Simulation summary

We ran LDA on B20 AlPt (P213, cubic) (+0.5% [110] uniaxial strain) and found that its density of states within about 0.2 eV of the Fermi energy is 0.209 states/eV per atom. We ran TM on SnFe3 (P63/mmc, hexagonal) (under biaxial strain of +1% in the (10-10) plane) and found that its density of states within about 0.2 eV of the Fermi energy is 0.594 states/eV per atom, its spin polarization near the Fermi level is -2.80 % and its highest spin moment of any atom is 2.325 μ_B. In the lab, unstrained SnFe3 (P63/mmc) shows an ordered moment of 2.27 μB (single crystal, for Fe, 2 K, SQUID saturation magnetisation per Fe). When CrP (I41md, tetragonal) is calculated with revTPSS, the density of states within about 0.2 eV of the Fermi energy is 0.951 states/eV per atom and the average band velocity magnitude at EF is 2.311 10⁵ m/s. When TaV2C2 (C2/c, monoclinic) is calculated with PBEsol, the density of states within about 0.2 eV of the Fermi energy is 0.554 states/eV per atom, the isotropic shear modulus μ (Hill approximation) is 137.7 GPa, the Young's modulus (Voigt–Reuss–Hill average) is 347.2 GPa, the Poisson's ratio from the Hill-averaged bulk and shear moduli is 0.261, the longitudinal acoustic velocity (polycrystalline average) is 6.753 km s⁻¹ and the polycrystalline transverse sound velocity is 3.843 km s⁻¹. We ran vdW-DF-C09 on PdFe2Cr (Fm-3m, cubic) (remark: not the ground state; doubtful) and found that its density of states within about 0.2 eV of the Fermi energy is 1.962 states/eV per atom, its average band velocity magnitude at EF is 1.709 10⁵ m/s, its spin polarization near the Fermi level is -29.45 % and its highest spin moment of any atom is 2.288 μ_B. We ran LDA (VWN)+SOC on Y2AsBi (P4/mmm, tetragonal) and found that its density of states within about 0.2 eV of the Fermi energy is 0.120 states/eV per atom. We ran MS-PBEl on Ba3GeAlSn2 (Imm2, orthorhombic) and found that its density of states within about 0.2 eV of the Fermi energy is 0.471 states/eV per atom. When rock-salt InP (Fm-3m) (+0.8% uniaxial strain along [110]) is calculated with PBEsol, the density of states within about 0.2 eV of the Fermi energy is 0.527 states/eV per atom, the average band velocity magnitude at EF is 7.514 10⁵ m/s, the ΔE vs. the undeformed cell is 0.411 meV/atom and the applied uniaxial stress (σ > 0 for tension) is 0.788 GPa.